* Sc$_2$AlN$_3$ (scandium aluminum nitride) (C2/m): PET-OMAD-S (machine-learned potential) lowest optical phonon at the zone centre (negative if imaginary) 162.5 cm⁻¹
* Ta$_3$Mo$_3$C$_4$ (tantalum molybdenum carbide) (P3m1): DFT (PBE) lattice constant a 3.117 Å, lattice constant c 29.40 Å, density 11.80 g/cm³, mean distance to the nearest neighbour 2.161 Å, shortest distance from C to its first shell of neighbours 2.068 Å, longest distance from C to its first shell of neighbours 2.251 Å
* MoVTe$_4$ (molybdenum vanadium telluride) (P$\bar{6}$m2), under biaxial strain of -1.5% in the (0001) plane: DFT (PBEsol) magnetic moment 0.14 μB/atom
* KNa$_5$S$_6$ (potassium sodium sulfide) (Amm2): HSE06@PBE calculated smallest direct gap 2.879 eV
* Fe$_2$GaAs (iron gallium arsenide) (P2$_1$): optB88-vdW (remark: doubtful: it includes the strain energy of another functional's geometry) formation energy 0.12 eV/atom
* Heusler TiCo$_2$Mn: DFT-LDA magnetic moment 1.18 μB/atom
* Pb$_2$SiC (Cm): r2SCAN meta-GGA mean distance from the Pb site to its first shell of neighbours 2.978 Å
* Ag$_4$In$_7$Sb (silver indium antimonide) (R3m): DFT (PBE) density of states within about 0.4 eV of the Fermi level 0.378 states/eV per atom
* L12 Pd$_3$Fe, under biaxial strain of +2.4% in the (001) plane: WC density of states within about 0.2 eV of the Fermi level 0.832 states/eV per atom, mean Fermi velocity 3.121 10⁵ m/s, spin polarisation near the Fermi level -44.75 %, largest spin moment on one atom 3.338 μB [measured: unstrained Pd3Fe (ordered, Pm-3m): ordered moment = 3.1 μB (for Fe)]
* Tl$_2$Fe$_2$O$_3$ (thallium iron oxide) (P2$_1$/c): PBE+U largest spin moment on one atom 3.670 μB
* rutile TiO$_2$, under uniaxial strain of +1.5% in the [001] direction, other dimensions fixed: revPBE (remark: doubtful: it includes the strain energy of another functional's geometry) energy relative to the unstrained cell -8.656 meV/atom
* Cs$_2$NaCoF$_6$ (cesium sodium cobalt fluoride) (Fm$\bar{3}$m), -0.5% axial strain in the [111] direction: DFT (PBEsol) lattice constant a 8.646 Å, density 4.745 g/cm³, mean distance to the nearest neighbour 2.211 Å, shortest distance from Co to its first shell of neighbours 1.946 Å, longest distance from Co to its first shell of neighbours 1.946 Å, mean transverse strain 0.135 %
* CoNi2Cu (P4mm), -3% biaxial strain in the (001) plane: DFT (PBEsol) magnetic moment 0.69 μB/atom
* CsNbF6 (R-3): PET-OMAD-S (machine-learned potential) volume 18.8 Å³/atom [measured: volume = 18.22 Å³/atom (diffraction)]
* LaSb$_3$O$_8$ (Cm): DFT (PBEsol) density 6.601 g/cm³, mean distance to the nearest neighbour 2.026 Å, lattice constant a 14.66 Å, lattice constant b 3.963 Å, lattice constant c 5.476 Å, β of the conventional cell 91.46 °
* Na$_6$ZnCd$_2$ intermetallic (C2/m): DFT (PBEsol) mean distance from the Cd site to its first shell of neighbours 2.601 Å